Relaxed structures from a DFT study of interstitial Ni in Si2CN4 (Aea2)

They can include metastable forms and reference structures, such as a clean host or a free molecule. Learned potentials proposed many of the starting structures, and made any amorphous part.

A periodic cell (C24N96NiSi48, charge +2, atomic moments summing to 1.8 μB), relaxed in r2SCAN with forces of up to 0.11 eV/Å left:
169
Lattice="0 -13.9259 0 0 0 -14.5487 10.9346 -6.963 -7.2743" pbc="T T T"
N 10.772 -8.151 -21.593
N 10.211 -17.121 -21.088
Si 7.644 -18.119 -19.404
Si 10.344 -16.758 -19.419
Si 8.733 -9.819 -19.401
N 10.67 -15.063 -19.207
N 8.476 -8.187 -19.079
C 8.243 -7.003 -19.144
N 8.027 -5.818 -19.146
N 8.858 -17.128 -18.651
N 7.508 -10.771 -18.652
N 10.243 -10.274 -18.643
Si 8.697 -16.793 -16.962
Si 7.659 -11.143 -16.976
Si 4.931 -9.802 -17.009
Si 10.405 -9.836 -16.973
Si 5.966 -4.176 -16.974
N 5.292 -8.175 -16.752
N 10.826 -8.213 -16.77
N 8.336 -15.165 -16.692
C 8.17 -13.971 -16.733
N 8.014 -12.774 -16.718
C 5.419 -6.977 -16.748
N 5.528 -5.778 -16.67
N 7.486 -17.777 -16.222
N 10.217 -17.165 -16.224
N 6.149 -10.748 -16.23
N 8.899 -10.194 -16.225
N 3.41 -10.148 -16.248
N 4.775 -3.155 -16.24
Si 4.947 -16.672 -14.584
Si 5.973 -11.071 -14.552
Si 3.268 -9.744 -14.6
Si 7.611 -18.131 -14.541
Si 10.363 -16.815 -14.542
Si 0.529 -11.104 -14.545
Si 8.742 -9.83 -14.548
N 2.908 -8.047 -14.46
Si 2.232 -4.073 -14.538
N 10.702 -15.182 -14.267
N 5.373 -15.064 -14.321
C 10.926 -14 -14.332
C 0.047 -13.926 -14.297
C 5.434 -13.859 -14.317
N 8.407 -8.194 -14.302
C 8.142 -7.018 -14.292
C 2.809 -6.871 -14.3
N 0.273 -12.742 -14.207
N 5.484 -12.656 -14.243
N 7.859 -5.845 -14.212
N 2.734 -5.671 -13.98
N 6.103 -17.687 -13.804
N 8.852 -17.194 -13.799
N 7.499 -10.774 -13.804
N 2.029 -10.619 -13.797
N 10.251 -10.229 -13.804
N 4.777 -10.034 -13.81
N 0.694 -3.782 -13.81
N 3.41 -3.036 -13.811
Si 0.553 -4.148 -12.153
Si 8.676 -16.831 -12.128
Si 7.65 -11.166 -12.133
Si 2.204 -10.98 -12.128
Si 10.414 -9.864 -12.124
Si 4.949 -9.729 -12.128
Si 5.899 -4.081 -12.136
Si 3.281 -2.627 -12.145
C 8.099 -14.014 -11.894
C 2.706 -13.792 -11.866
N 7.921 -12.818 -11.885
N 2.646 -12.592 -11.857
N 10.773 -8.238 -11.861
N 5.325 -8.052 -11.871
C 0.162 -6.988 -11.939
C 10.931 -7.043 -11.9
C 5.271 -6.859 -11.922
N 0.693 -5.868 -11.9
Ni 2.866 -5.644 -11.913
N 5.065 -5.635 -11.917
N 8.258 -15.211 -11.847
N 2.757 -15.002 -11.81
N 7.443 -17.836 -11.394
N 10.198 -17.19 -11.387
N 4.776 -16.932 -11.373
N 0.685 -10.66 -11.376
N 6.149 -10.695 -11.38
N 8.898 -10.242 -11.383
N 3.413 -9.986 -11.369
N 2.122 -3.755 -11.422
N 2.75 -5.744 -9.842
Si 7.615 -18.144 -9.702
Si 10.365 -16.809 -9.719
Si 4.942 -16.676 -9.666
Si 0.518 -11.124 -9.717
Si 5.992 -11.078 -9.702
Si 3.263 -9.774 -9.661
Si 8.747 -9.843 -9.719
Si 2.234 -4.084 -9.688
N 0.201 -12.781 -9.561
N 10.713 -15.174 -9.47
C 10.922 -13.989 -9.451
N 5.551 -12.688 -9.482
N 8.385 -8.213 -9.483
C 8.157 -7.031 -9.476
C 2.806 -6.937 -9.527
C 0.038 -0.051 -9.547
C 5.434 -13.883 -9.422
N 7.913 -5.851 -9.414
N 5.304 -15.078 -9.301
N 2.888 -8.111 -9.334
N 6.113 -17.719 -8.96
N 8.853 -17.183 -8.97
N 7.514 -10.782 -8.955
N 2.03 -10.737 -8.96
N 10.259 -10.195 -8.957
N 0.71 -3.847 -8.964
N 4.784 -10.098 -8.945
N 3.418 -3.143 -8.931
Si 8.686 -16.79 -7.301
Si 2.188 -11.13 -7.281
Si 7.674 -11.144 -7.279
Si 10.393 -9.777 -7.297
Si 0.546 -4.215 -7.273
Si 5.963 -4.167 -7.279
Si 4.938 -9.797 -7.248
Si 3.251 -2.819 -7.236
N 8.305 -15.162 -7.06
C 8.188 -13.962 -7.061
N 2.58 -12.753 -7.074
N 0.232 -5.855 -7.08
C 2.708 -13.949 -7.034
N 8.084 -12.76 -6.997
C 5.434 -6.984 -7.018
N 5.536 -5.783 -7.048
N 2.832 -15.145 -6.941
N 5.319 -8.182 -6.937
N 7.485 -17.762 -6.532
N 0.668 -10.802 -6.535
N 6.153 -10.793 -6.537
N 3.407 -10.164 -6.535
N 8.891 -10.159 -6.532
N 2.055 -3.842 -6.529
N 4.773 -3.178 -6.52
Si 0.505 -11.179 -4.86
Si 5.996 -11.151 -4.86
Si 3.241 -9.83 -4.853
Si 4.93 -16.771 -4.84
Si 2.211 -4.205 -4.847
C 5.475 -13.966 -4.594
N 0.153 -12.811 -4.607
N 5.646 -12.774 -4.59
N 2.871 -8.213 -4.56
C 2.739 -7.016 -4.603
N 2.61 -5.818 -4.582
N 5.309 -15.158 -4.532
N 6.134 -17.766 -4.103
N 2.018 -10.797 -4.108
N 4.765 -10.194 -4.121
N 0.694 -3.869 -4.09
N 3.409 -3.208 -4.106
Si 2.186 -11.142 -2.433
Si 0.544 -4.219 -2.411
Si 3.253 -2.832 -2.44
N 2.812 -15.156 -2.155
C 2.701 -13.955 -2.184
N 2.585 -12.755 -2.143
N 0.207 -5.84 -2.083
N 0.67 -10.783 -1.677
N 2.076 -3.853 -1.669

A periodic cell (C24N96NiSi48), relaxed in r2SCAN with forces of up to 0.14 eV/Å left:
169
Lattice="0 -13.9259 0 0 0 -14.5487 10.9346 -6.963 -7.2743" pbc="T T T"
N 10.669 -8.112 -21.534
N 10.251 -17.06 -21.087
Si 7.671 -18.074 -19.408
Si 10.404 -16.742 -19.406
Si 8.724 -9.787 -19.398
C 10.917 -13.923 -19.195
C 8.196 -6.967 -19.167
N 10.787 -15.117 -19.106
N 8.351 -8.162 -19.141
N 8.039 -5.773 -19.13
N 8.886 -17.101 -18.66
N 7.505 -10.752 -18.654
N 10.243 -10.143 -18.645
Si 8.729 -16.745 -16.983
Si 7.664 -11.111 -16.978
Si 4.935 -9.779 -16.986
Si 10.4 -9.785 -16.968
Si 5.995 -4.144 -16.986
N 8.35 -15.123 -16.709
C 8.196 -13.928 -16.74
N 8.043 -12.733 -16.708
N 5.312 -8.156 -16.716
N 10.791 -8.168 -16.696
C 5.463 -6.961 -16.742
C 10.921 -6.969 -16.74
N 5.613 -5.765 -16.706
N 7.51 -17.713 -16.236
N 10.248 -17.098 -16.238
N 6.149 -10.75 -16.233
N 3.423 -10.133 -16.235
N 8.88 -10.138 -16.23
N 4.78 -3.171 -16.236
Si 7.675 -18.073 -14.561
Si 4.942 -16.752 -14.558
Si 10.402 -16.748 -14.56
Si 0.52 -11.083 -14.568
Si 5.989 -11.111 -14.558
Si 3.257 -9.789 -14.557
Si 8.722 -9.783 -14.554
Si 2.197 -4.146 -14.568
N 0.027 -12.679 -14.403
N 5.272 -15.122 -14.273
N 10.781 -15.127 -14.286
C 5.444 -13.929 -14.313
C 10.932 -13.932 -14.31
N 5.615 -12.736 -14.295
N 2.886 -8.158 -14.297
N 8.349 -8.16 -14.28
C 2.67 -6.974 -14.324
C 8.197 -6.965 -14.317
N 2.436 -5.79 -14.293
N 8.045 -5.77 -14.291
C 0.126 -13.881 -14.204
N 6.165 -17.709 -13.809
N 8.887 -17.101 -13.811
N 2.038 -10.754 -13.813
N 7.505 -10.754 -13.809
N 4.775 -10.136 -13.812
N 10.239 -10.14 -13.808
N 0.717 -3.659 -13.781
N 3.453 -3.257 -13.803
Ni 1.253 -1.215 -13.142
Si 8.726 -16.743 -12.136
C 2.42 -13.956 -12.13
Si 2.193 -11.153 -12.139
Si 7.66 -11.106 -12.132
Si 4.917 -9.787 -12.133
Si 10.394 -9.774 -12.134
Si 0.527 -4.139 -12.124
Si 5.996 -4.146 -12.135
Si 3.263 -2.862 -12.134
N 2.741 -15.175 -11.982
N 0.105 -5.76 -11.96
N 8.342 -15.12 -11.874
C 8.188 -13.925 -11.9
N 2.609 -12.763 -11.853
N 8.033 -12.731 -11.865
N 5.274 -8.155 -11.862
N 10.761 -8.149 -11.866
C 5.44 -6.962 -11.898
C 10.921 -6.955 -11.892
N 5.602 -5.766 -11.874
N 7.509 -17.713 -11.386
N 10.244 -17.089 -11.39
N 0.677 -10.76 -11.388
N 6.147 -10.742 -11.385
N 3.404 -10.159 -11.391
N 8.88 -10.137 -11.385
N 2.059 -3.854 -11.376
N 4.778 -3.17 -11.38
Si 7.667 -18.065 -9.708
Si 4.925 -16.745 -9.701
Si 10.395 -16.73 -9.714
Si 0.52 -11.119 -9.714
Si 5.989 -11.11 -9.712
Si 3.249 -9.808 -9.717
Si 8.716 -9.775 -9.713
Si 2.196 -4.176 -9.691
N 10.734 -15.094 -9.457
C 5.451 -13.925 -9.473
C 10.904 -13.903 -9.474
C 2.714 -6.992 -9.453
C 8.188 -6.959 -9.468
N 5.274 -15.118 -9.439
N 0.113 -12.734 -9.445
N 5.631 -12.735 -9.442
N 2.865 -8.186 -9.443
N 8.346 -8.155 -9.433
N 2.56 -5.796 -9.399
N 8.023 -5.767 -9.446
N 6.151 -17.708 -8.96
N 8.886 -17.1 -8.958
N 2.035 -10.772 -8.959
N 7.504 -10.746 -8.96
N 4.768 -10.147 -8.965
N 10.237 -10.121 -8.961
N 0.678 -3.806 -8.954
N 3.413 -3.197 -8.955
Si 8.727 -16.744 -7.281
Si 2.196 -11.118 -7.281
Si 7.652 -11.114 -7.285
Si 4.924 -9.783 -7.291
Si 10.36 -9.758 -7.293
Si 0.522 -4.152 -7.275
Si 5.997 -4.147 -7.283
Si 3.259 -2.826 -7.281
C 8.174 -13.931 -7.053
C 5.458 -6.965 -7.055
N 2.883 -15.129 -7.018
N 8.324 -15.125 -7.023
C 2.726 -13.934 -7.042
N 2.569 -12.74 -7.003
N 8.022 -12.736 -7.022
N 5.298 -8.159 -7.029
N 0.147 -5.773 -6.996
N 5.618 -5.77 -7.021
N 7.515 -17.723 -6.537
N 0.68 -10.759 -6.536
N 6.142 -10.746 -6.536
N 8.874 -10.156 -6.527
N 3.411 -10.139 -6.54
N 2.039 -3.792 -6.531
N 4.776 -3.184 -6.534
Si 4.934 -16.744 -4.859
Si 0.526 -11.102 -4.856
Si 5.991 -11.108 -4.86
Si 3.259 -9.778 -4.864
Si 2.197 -4.141 -4.853
N 5.307 -15.12 -4.593
C 5.46 -13.925 -4.621
N 0.145 -12.723 -4.582
N 5.614 -12.73 -4.588
N 2.883 -8.154 -4.597
C 2.724 -6.959 -4.619
N 2.566 -5.765 -4.579
N 6.152 -17.716 -4.114
N 2.044 -10.745 -4.113
N 4.774 -10.137 -4.114
N 0.679 -3.776 -4.109
N 3.416 -3.17 -4.109
Si 2.198 -11.092 -2.435
Si 0.523 -4.129 -2.435
Si 3.264 -2.805 -2.434
N 2.883 -15.11 -2.159
C 2.72 -13.915 -2.193
N 2.554 -12.722 -2.166
N 0.135 -5.746 -2.155
N 0.694 -10.704 -1.692
N 2.042 -3.779 -1.688

A periodic cell (C24N96NiSi48, charge -2), relaxed in r2SCAN:
169
Lattice="0 -13.9259 0 0 0 -14.5487 10.9346 -6.963 -7.2743" pbc="T T T"
N 10.868 -19.668 -21.567
N 10.749 -8.084 -21.565
N 10.269 -17.043 -21.084
Si 7.673 -18.047 -19.404
Si 10.431 -16.737 -19.406
Si 8.758 -9.745 -19.409
C 8.206 -6.937 -19.161
N 10.79 -15.105 -19.095
N 8.358 -8.131 -19.11
N 8.023 -5.746 -19.125
N 8.898 -17.084 -18.655
N 7.532 -10.715 -18.654
N 10.257 -10.122 -18.639
Si 8.742 -16.749 -16.978
Si 7.694 -11.102 -16.989
Si 4.939 -9.815 -16.958
Si 10.421 -9.769 -16.967
Si 5.998 -4.155 -16.979
C 8.225 -13.927 -16.752
N 8.096 -12.729 -16.754
N 8.361 -15.124 -16.69
N 5.324 -8.184 -16.687
N 10.792 -8.148 -16.677
C 5.485 -6.99 -16.731
N 5.652 -5.794 -16.715
N 7.525 -17.725 -16.232
N 10.257 -17.1 -16.225
N 2.824 -15.16 -16.215
N 6.18 -10.779 -16.227
N 3.437 -10.209 -16.231
N 8.905 -10.14 -16.219
N 4.792 -3.192 -16.234
C 2.56 -13.88 -16.06
Si 7.692 -18.083 -14.555
Si 4.938 -16.826 -14.554
Si 10.412 -16.741 -14.55
Si 0.505 -11.168 -14.55
Si 6.025 -11.178 -14.555
Si 3.274 -9.863 -14.558
Si 2.175 -4.238 -14.563
Si 8.741 -9.797 -14.542
N 10.775 -15.11 -14.289
Ni 2.204 -14.504 -14.33
C 5.507 -14.01 -14.308
C 0.402 -13.9 -14.319
N 5.751 -12.827 -14.321
N 3.04 -8.208 -14.291
N 8.36 -8.174 -14.27
C 2.694 -7.055 -14.332
C 8.228 -6.976 -14.315
N 2.341 -5.903 -14.317
N 8.097 -5.779 -14.3
N 5.304 -15.197 -14.235
N 6.187 -17.753 -13.802
N 8.9 -17.106 -13.801
N 2.034 -10.763 -13.811
N 7.532 -10.774 -13.795
N 4.792 -10.242 -13.801
N 10.258 -10.142 -13.793
N 0.69 -3.787 -13.801
N 3.486 -3.424 -13.804
C 2.544 -13.862 -12.598
N 2.742 -15.137 -12.403
Si 2.21 -11.214 -12.15
Si 3.232 -2.784 -12.211
Si 8.731 -16.752 -12.122
Si 7.684 -11.103 -12.111
Si 4.927 -9.819 -12.141
Si 10.415 -9.773 -12.116
Si 0.539 -4.122 -12.129
Si 5.976 -4.145 -12.123
N 8.355 -15.121 -11.873
C 8.205 -13.925 -11.883
N 5.29 -8.172 -11.917
N 10.788 -8.149 -11.871
C 5.442 -6.974 -11.911
C 0.008 -6.945 -11.858
N 5.593 -5.776 -11.851
N 2.575 -12.82 -11.849
N 8.058 -12.729 -11.835
N 0.158 -5.748 -11.822
N 7.499 -17.706 -11.373
N 10.247 -17.099 -11.376
N 0.701 -10.75 -11.376
N 6.173 -10.735 -11.366
N 3.422 -10.184 -11.386
N 8.9 -10.13 -11.371
N 2.048 -3.751 -11.37
N 4.761 -3.139 -11.397
Si 7.662 -18.045 -9.689
Si 10.424 -16.756 -9.691
Si 4.919 -16.71 -9.722
Si 0.548 -11.104 -9.709
Si 6.013 -11.079 -9.688
Si 3.269 -9.786 -9.727
Si 8.756 -9.754 -9.691
Si 2.214 -4.124 -9.709
N 5.268 -15.08 -9.453
C 5.452 -13.889 -9.466
C 10.898 -13.919 -9.484
N 2.904 -8.147 -9.484
N 8.336 -8.135 -9.472
C 2.748 -6.951 -9.497
C 8.181 -6.94 -9.467
N 10.766 -15.116 -9.448
C 0.016 -13.915 -9.44
N 0.158 -12.72 -9.393
N 5.647 -12.702 -9.405
N 2.594 -5.755 -9.449
N 7.992 -5.75 -9.431
N 8.889 -17.085 -8.954
N 6.145 -17.658 -8.947
N 2.051 -10.721 -8.94
N 7.529 -10.72 -8.946
N 4.785 -10.113 -8.949
N 10.265 -10.11 -8.949
N 0.702 -3.78 -8.938
N 3.423 -3.161 -8.938
Si 8.755 -16.721 -7.274
Si 2.216 -11.074 -7.267
Si 7.701 -11.066 -7.268
Si 4.94 -9.743 -7.274
Si 10.456 -9.674 -7.269
Si 0.556 -4.131 -7.26
Si 5.995 -4.091 -7.266
Si 3.269 -2.79 -7.264
N 2.889 -15.09 -7.016
N 8.34 -15.094 -7.033
C 2.744 -13.893 -7.039
C 8.194 -13.898 -7.047
N 2.6 -12.698 -7.003
N 8.039 -12.702 -7.003
N 5.3 -8.11 -7.025
C 0.019 -6.955 -7.036
C 5.459 -6.915 -7.05
N 0.198 -5.763 -6.997
N 5.609 -5.72 -7.018
N 7.514 -17.672 -6.526
N 0.702 -10.724 -6.518
N 6.172 -10.698 -6.529
N 3.429 -10.102 -6.512
N 8.92 -10.113 -6.525
N 2.061 -3.757 -6.5
N 4.776 -3.134 -6.495
Si 6.017 -11.066 -4.856
Si 4.928 -16.696 -4.809
Si 0.547 -11.095 -4.839
Si 3.263 -9.766 -4.821
Si 2.229 -4.09 -4.808
N 5.362 -15.084 -4.564
C 0.007 -13.915 -4.628
C 5.498 -13.887 -4.607
N 0.139 -12.719 -4.625
N 5.662 -12.695 -4.604
N 2.907 -8.121 -4.573
C 2.775 -6.921 -4.594
N 2.651 -5.718 -4.563
N 6.15 -17.699 -4.101
N 2.054 -10.747 -4.086
N 4.795 -10.116 -4.099
N 0.691 -3.781 -4.097
N 3.4 -3.063 -4.051
Si 2.209 -11.235 -2.404
Si 0.527 -4.14 -2.416
N 2.564 -12.855 -2.279
Si 3.23 -2.723 -2.327
N 0.079 -5.756 -2.199
N 0.695 -10.752 -1.682
N 2.061 -3.865 -1.691

A periodic cell (C24N96NiSi48, charge -3, atomic moments summing to 0.5 μB), relaxed in r2SCAN with forces of up to 0.12 eV/Å left:
169
Lattice="0 -13.9259 0 0 0 -14.5487 10.9346 -6.963 -7.2743" pbc="T T T"
N 10.641 -8.162 -21.587
C 10.85 -6.98 -21.634
N 10.285 -17.14 -21.122
Si 10.567 -16.669 -19.465
Si 7.755 -18.035 -19.391
Si 8.75 -9.826 -19.383
C 8.271 -6.959 -19.157
N 8.483 -8.15 -19.141
N 8.056 -5.767 -19.122
N 6.213 -17.637 -18.667
N 8.993 -17.055 -18.71
N 10.237 -10.3 -18.653
N 7.473 -10.706 -18.633
Ni 10.035 -14.045 -18.154
Si 8.849 -16.551 -17.053
C 8.653 -13.583 -17.084
Si 10.399 -9.876 -17.005
Si 6.061 -4.008 -16.977
N 8.833 -14.893 -16.931
Si 7.62 -11.137 -16.945
Si 4.893 -9.654 -16.944
N 10.82 -8.24 -16.806
N 5.255 -8.006 -16.779
C 5.502 -6.826 -16.744
N 5.773 -5.65 -16.676
N 7.772 -12.767 -16.601
N 7.556 -17.466 -16.257
N 10.281 -17.156 -16.234
N 6.119 -10.614 -16.211
N 8.881 -10.138 -16.227
N 3.379 -10.003 -16.195
N 4.793 -3.09 -16.239
Si 7.704 -17.955 -14.618
Si 10.45 -16.756 -14.581
Si 0.564 -11.151 -14.564
Si 5.922 -10.999 -14.551
Si 8.726 -9.736 -14.571
Si 4.914 -16.683 -14.55
Si 3.117 -9.589 -14.464
N 8.075 -5.685 -14.459
Si 2.192 -4.32 -14.483
N 0.089 -12.754 -14.359
C 8.247 -6.88 -14.416
N 10.89 -15.142 -14.31
N 5.236 -15.031 -14.283
C 5.393 -13.83 -14.306
N 8.433 -8.073 -14.327
N 5.527 -12.631 -14.249
N 2.487 -8.193 -13.999
N 2.412 -5.848 -14
N 6.197 -17.616 -13.831
N 8.934 -17.061 -13.807
N 2.093 -10.917 -13.833
N 7.469 -10.65 -13.809
N 10.234 -10.14 -13.793
N 4.73 -10.004 -13.802
N 0.69 -3.721 -13.801
N 3.433 -3.23 -13.818
C 1.935 -7.042 -13.584
C 0.823 -7.074 -12.606
Si 7.634 -11.064 -12.155
Si 0.532 -4.33 -12.183
Si 6.026 -4.124 -12.175
Si 8.761 -16.714 -12.136
Si 2.213 -11.192 -12.147
Si 10.395 -9.794 -12.114
Si 4.881 -9.731 -12.126
Si 3.244 -2.9 -12.146
N 0.268 -8.195 -12.026
N 0.204 -5.966 -12.036
N 5.739 -5.774 -11.984
N 2.893 -15.194 -11.857
N 8.4 -15.083 -11.863
C 2.766 -13.996 -11.869
C 8.199 -13.894 -11.929
N 7.998 -12.706 -11.935
N 10.75 -8.159 -11.858
C 10.931 -6.967 -11.874
C 5.465 -6.945 -11.896
N 2.65 -12.798 -11.803
N 5.231 -8.118 -11.727
N 7.529 -17.675 -11.394
N 10.264 -17.099 -11.379
N 0.688 -10.885 -11.399
N 6.135 -10.703 -11.387
N 3.405 -10.195 -11.369
N 8.879 -10.152 -11.37
N 2.033 -3.836 -11.372
N 4.782 -3.226 -11.386
Si 7.676 -18.065 -9.722
Si 4.926 -16.779 -9.718
Si 10.431 -16.769 -9.693
Si 0.53 -11.185 -9.723
Si 5.984 -11.109 -9.723
Si 3.236 -9.828 -9.709
Si 8.731 -9.805 -9.69
Si 2.189 -4.203 -9.717
N 5.272 -15.137 -9.462
C 5.449 -13.944 -9.51
N 5.628 -12.752 -9.503
C 8.186 -6.977 -9.496
N 8.014 -5.784 -9.5
C 0.03 -0.081 -9.489
N 10.783 -15.143 -9.429
N 0.184 -12.813 -9.379
N 2.857 -8.212 -9.397
N 8.353 -8.17 -9.442
C 2.714 -7.016 -9.447
N 2.602 -5.815 -9.4
N 6.169 -17.709 -8.952
N 8.904 -17.128 -8.968
N 2.05 -10.822 -8.951
N 7.495 -10.762 -8.951
N 4.762 -10.17 -8.952
N 3.422 -3.231 -8.956
N 10.243 -10.163 -8.949
N 0.691 -3.834 -8.931
Si 8.781 -16.766 -7.282
Si 2.207 -11.136 -7.274
Si 7.641 -11.126 -7.264
Si 4.92 -9.784 -7.286
Si 10.389 -9.809 -7.26
Si 0.522 -4.159 -7.259
Si 6.028 -4.135 -7.268
Si 3.273 -2.849 -7.289
N 2.898 -15.142 -7.055
N 8.374 -15.139 -7.055
C 8.18 -13.951 -7.055
N 5.277 -8.146 -7.052
C 5.46 -6.955 -7.061
C 2.75 -13.946 -7.039
N 2.605 -12.752 -6.96
N 7.947 -12.767 -7.027
C 0.049 -6.978 -7.029
N 5.639 -5.763 -7.016
N 0.167 -5.779 -6.925
N 7.547 -17.721 -6.533
N 0.699 -10.781 -6.517
N 6.133 -10.727 -6.516
N 8.861 -10.174 -6.524
N 3.411 -10.143 -6.53
N 2.044 -3.781 -6.513
N 4.791 -3.177 -6.526
Si 4.956 -16.707 -4.85
Si 3.249 -9.763 -4.855
Si 0.55 -11.11 -4.836
Si 5.968 -11.048 -4.823
Si 2.216 -4.121 -4.833
N 2.808 -8.144 -4.653
N 5.281 -15.064 -4.629
C 5.414 -13.864 -4.627
N 0.175 -12.738 -4.557
N 5.513 -12.664 -4.591
C 2.706 -6.944 -4.632
N 2.6 -5.745 -4.565
N 2.063 -10.75 -4.093
N 4.759 -10.052 -4.085
N 0.697 -3.77 -4.085
N 3.44 -3.157 -4.092
Si 2.255 -11.066 -2.396
Si 0.553 -4.163 -2.4
Si 3.243 -2.82 -2.396
N 2.79 -15.117 -2.175
C 2.746 -13.906 -2.193
N 2.694 -12.698 -2.165
C 0.003 -6.985 -2.192
N 0.126 -5.786 -2.206
N 0.704 -10.794 -1.699
N 2.074 -3.854 -1.659

A periodic cell (C24N96NiSi48, charge -1, atomic moments summing to 0.7 μB), relaxed in r2SCAN:
169
Lattice="0 -13.9259 0 0 0 -14.5487 10.9346 -6.963 -7.2743" pbc="T T T"
N 10.74 -8.142 -21.456
N 10.262 -17.095 -21.078
Si 7.677 -18.079 -19.404
Si 10.428 -16.772 -19.404
Si 8.739 -9.789 -19.404
C 8.201 -6.973 -19.158
N 10.803 -15.147 -19.105
N 8.357 -8.167 -19.12
N 8.031 -5.779 -19.123
N 8.898 -17.113 -18.658
N 7.513 -10.747 -18.648
N 10.245 -10.169 -18.646
Si 8.743 -16.748 -16.986
Si 7.674 -11.107 -16.975
Si 4.939 -9.783 -16.968
Si 10.409 -9.786 -16.979
Si 6.003 -4.139 -16.974
N 8.364 -15.123 -16.715
C 8.207 -13.928 -16.745
N 8.05 -12.733 -16.715
N 5.309 -8.154 -16.706
N 10.778 -8.161 -16.718
C 5.467 -6.96 -16.737
N 5.625 -5.764 -16.707
N 7.52 -17.707 -16.229
N 10.255 -17.102 -16.231
N 6.162 -10.746 -16.222
N 3.433 -10.155 -16.222
N 8.893 -10.141 -16.223
N 4.784 -3.173 -16.226
Si 7.672 -18.059 -14.552
Si 10.408 -16.739 -14.557
Si 0.504 -11.167 -14.571
Si 4.926 -16.748 -14.545
Si 5.995 -11.107 -14.544
Si 3.234 -9.832 -14.537
Si 8.731 -9.775 -14.55
Si 2.199 -4.169 -14.546
N 5.286 -15.12 -14.278
N 10.778 -15.112 -14.29
C 5.458 -13.928 -14.312
N 5.644 -12.737 -14.298
N 2.846 -8.201 -14.286
N 8.362 -8.148 -14.288
C 2.701 -7.004 -14.324
C 8.206 -6.953 -14.317
N 2.556 -5.806 -14.308
N 8.049 -5.758 -14.286
C 0.229 -13.869 -14.147
N 6.162 -17.698 -13.802
N 8.892 -17.091 -13.806
N 2.041 -10.837 -13.801
N 7.51 -10.734 -13.796
N 4.77 -10.146 -13.8
N 10.245 -10.133 -13.795
N 0.673 -3.822 -13.809
N 3.426 -3.213 -13.795
Ni 1.325 -0.901 -13.039
Si 8.732 -16.725 -12.13
Si 2.241 -11.176 -12.104
Si 7.661 -11.086 -12.117
Si 4.919 -9.766 -12.127
Si 10.4 -9.766 -12.119
Si 0.538 -4.166 -12.126
Si 5.991 -4.123 -12.125
Si 3.242 -2.771 -12.123
C 2.493 -13.853 -12.044
C 10.928 -20.87 -11.891
N 8.359 -15.099 -11.873
C 8.201 -13.904 -11.895
N 8.047 -12.709 -11.86
N 5.34 -8.145 -11.885
N 10.772 -8.139 -11.865
C 0.018 -6.989 -11.868
C 5.484 -6.949 -11.905
N 5.632 -5.753 -11.869
N 2.846 -15.098 -11.848
N 0.167 -5.792 -11.84
N 2.835 -12.691 -11.653
N 7.511 -17.686 -11.381
N 10.248 -17.078 -11.38
N 0.693 -10.795 -11.382
N 6.144 -10.732 -11.373
N 3.393 -10.064 -11.392
N 8.885 -10.122 -11.37
N 2.054 -3.809 -11.377
N 4.772 -3.162 -11.381
Si 7.665 -18.048 -9.704
Si 4.924 -16.725 -9.71
Si 10.407 -16.724 -9.698
Si 0.539 -11.122 -9.706
Si 5.996 -11.1 -9.7
Si 3.26 -9.767 -9.709
Si 8.731 -9.756 -9.689
Si 2.204 -4.141 -9.701
N 10.734 -15.085 -9.453
C 5.467 -13.911 -9.454
C 10.902 -13.893 -9.474
C 8.186 -6.942 -9.468
N 8.003 -5.753 -9.461
C 0.003 -0.003 -9.453
N 5.29 -15.103 -9.432
N 0.15 -12.734 -9.384
N 5.665 -12.724 -9.398
N 2.891 -8.148 -9.382
N 8.344 -8.136 -9.43
C 2.737 -6.954 -9.424
N 2.582 -5.759 -9.393
N 6.151 -17.683 -8.952
N 8.89 -17.092 -8.955
N 2.046 -10.737 -8.95
N 7.513 -10.733 -8.951
N 4.776 -10.131 -8.956
N 10.248 -10.104 -8.946
N 0.689 -3.784 -8.945
N 3.417 -3.172 -8.947
N 10.837 -19.693 -7.309
Si 8.747 -16.75 -7.272
Si 2.207 -11.096 -7.278
Si 7.67 -11.108 -7.279
Si 4.938 -9.773 -7.282
Si 10.406 -9.738 -7.258
Si 0.533 -4.135 -7.27
Si 6.001 -4.131 -7.281
Si 3.265 -2.809 -7.275
N 2.89 -15.111 -7.001
N 8.351 -15.126 -7.009
C 2.736 -13.916 -7.037
C 8.192 -13.932 -7.044
N 2.582 -12.721 -7.005
N 8.029 -12.737 -7.017
N 5.313 -8.148 -7.014
C 0 -6.954 -7.039
C 5.468 -6.953 -7.048
N 0.156 -5.76 -7.001
N 5.619 -5.758 -7.021
N 7.516 -17.71 -6.528
N 0.691 -10.738 -6.527
N 6.151 -10.745 -6.529
N 8.887 -10.158 -6.524
N 3.424 -10.127 -6.527
N 2.047 -3.775 -6.52
N 4.779 -3.171 -6.523
Si 6 -11.1 -4.853
Si 3.269 -9.773 -4.85
Si 4.941 -16.741 -4.847
Si 0.531 -11.089 -4.849
Si 2.2 -4.129 -4.843
N 5.314 -15.115 -4.585
C 5.466 -13.92 -4.614
N 0.148 -12.712 -4.589
N 5.62 -12.725 -4.583
N 2.894 -8.146 -4.584
C 2.732 -6.952 -4.613
N 2.571 -5.758 -4.582
N 6.161 -17.709 -4.102
N 2.051 -10.739 -4.109
N 4.784 -10.132 -4.1
N 0.686 -3.767 -4.095
N 3.425 -3.17 -4.096
Si 2.196 -11.093 -2.428
Si 0.523 -4.115 -2.414
Si 3.265 -2.812 -2.416
N 2.9 -15.112 -2.159
C 2.716 -13.92 -2.192
N 2.54 -12.73 -2.183
N 0.129 -5.736 -2.164
N 0.709 -10.684 -1.681
N 2.05 -3.789 -1.674
